DFT results

r2SCAN+U predicts that Cr2Nb4O13 in No. 12 has a highest magnetic moment on any atom of 2.39 μB, a magnetisation μ_0M of 0.00 T and a ferromagnetic stabilization energy relative to the lowest competing magnetic order of -1 meV per magnetic atom. GGA-PBE gives layered antiperovskite Li7O2Br3 in I4/mmm a volume of 14.3 Å^3/atom. Experiment gives it a volume of 14.66 Å³/atom (diffraction). the RPA on two polymorphs (on PBEsol's orbitals) gives BeSiN2 in No. 115 an energy above the other polymorph in the random phase approximation of 6 meV per atom. HSE06 hybrid DFT predicts that Na2Li5Ca4Bi5 in No. 82 has a calculated E_gap of 1.61 eV. HSE06 hybrid DFT gives LiBeAs in No. 160 a calculated smallest direct gap of 2.60 eV. r2SCAN+U predicts that NiTa2O6 in P42/mnm (remark: the magnetic order is undecided) has a magnetic moment per atom of 0.22 μB/atom. r2SCAN meta-GGA gives K3Sc2Bi3 in Pmmn a calculated density of 4.54 g/cm³, a decomposition energy ΔE_d (compound minus competing phases) of 80 meV per atom and an atomization energy per atom of 2.82 eV atom⁻¹. a learned potential, harmonic, on a structure that the potential relaxed and DFT didn't predicts that Ba3CaNd2Zn12 in No. 44 has a wavenumber of the lowest-lying q = 0 optical phonon computed with an ML potential (negative for an unstable mode) of 38 1/cm, a maximum phonon frequency at Γ from a machine-learned interatomic potential (no NAC) of 176 1/cm, a MLIP-predicted frequency of the softest cell-doubling mode (negative for an unstable mode) of 19 1/cm, a MLIP minimum phonon frequency ω_min (negative if imaginary, otherwise 0) of 0 1/cm, a highest phonon frequency from a machine-learned interatomic potential of 178 1/cm and an average phonon frequency from a machine-learning interatomic potential of 107 1/cm. r2SCAN meta-GGA gives Mg2Cu in No. 70 an incompressibility of 62 GPa. GGA-PBE predicts that Nb2Ni6B7 in No. 147 has a magnetic moment per atom of 0.00 μB/atom. r2SCAN meta-GGA gives K2RuO4 in No. 62 a transport spin polarization for the optimal current direction of 0.0 %, a maximum altermagnetic spin splitting of 0.00 eV, an average altermagnetic spin splitting of 0.000 eV and an energy of the lowest non-altermagnetic order relative to the lowest altermagnetic order of -2.8 meV per magnetic atom. r2SCAN+rVV10 gives K2FeSiO4 in No. 82 a volume of 14.7 Å^3/atom. r2SCAN+rVV10 gives Sr2I3 in No. 186 a heat of formation of -1.74 eV atom⁻¹. GGA-PBE predicts that ScNiAl in No. 63 has an incompressibility of 113 GPa. r2SCAN meta-GGA gives YFe4P12 in No. 204 a rigidity modulus of 127 GPa and a Young's modulus of 303 GPa. r2SCAN meta-GGA predicts that Sr2NiRhO6 in No. 225 has a calculated density of 6.05 g/cm³, a decomposition energy ΔE_d (compound minus competing phases) of 68 meV per atom and an atomization energy per atom of 4.91 eV atom⁻¹. r2SCAN meta-GGA gives YNiSn in No. 62 a calculated density of 7.28 g/cm³, an atomization energy per atom of 4.72 eV atom⁻¹ and a density of states at the Fermi level of 0.52 per eV per atom. r2SCAN+U predicts that Ba2CoO4 in No. 12 has a calculated density of 5.52 g/cm³ and a decomposition energy ΔE_d (compound minus competing phases) of 11 meV per atom. HSE06 hybrid DFT predicts that KEuMn2O6 in P4/mmm has a highest magnetic moment on any atom of 5.96 μB and a magnetisation μ_0M of 0.00 T. r2SCAN meta-GGA predicts that AcCuMgS3 in Cmcm has an ε_∞ (r2SCAN) of 6.75. r2SCAN meta-GGA gives TaZnGa in P4122 a heat of formation of -0.25 eV atom⁻¹. GGA-PBE predicts that CaIr2B in No. 180 has a heat of formation of -0.33 eV atom⁻¹. PBEsol+DMFT at 600 K gives K3Mn2O8 in No. 166 a magnetic-ion contribution to the states at the poorer edge of the DMFT gap (0 if there is no gap or a wide band sets it) of 0.0 %. GGA-PBE gives AgV3O7 in C2 a heat of formation of -2.05 eV atom⁻¹.